Computed values

formula; space group; method; result; measured
SrAgGe; Imm2; r2SCAN meta-GGA; mean atomic volume 24 Å³/atom; -
Li4YNiSi2; R-3m; GGA-PBE; formation energy from the elements -0.4 eV per atom; -
RbAgO2; Cmcm; r²SCANh; mean atomic volume 21 Å³/atom; -
MgV2O4; I-4; r²SCAN+U; "largest site-resolved magnetic moment 1.50 Bohr magnetons; saturation magnetization 0.48 T; magnetic energy difference ΔE = E_other − E_FM (lowest-energy other order) 21 meV per magnetic atom"; MgV2O4 (tetragonally distorted spinel, I-4m2): ordered moment 0.47 μB (for V, neutron diffraction)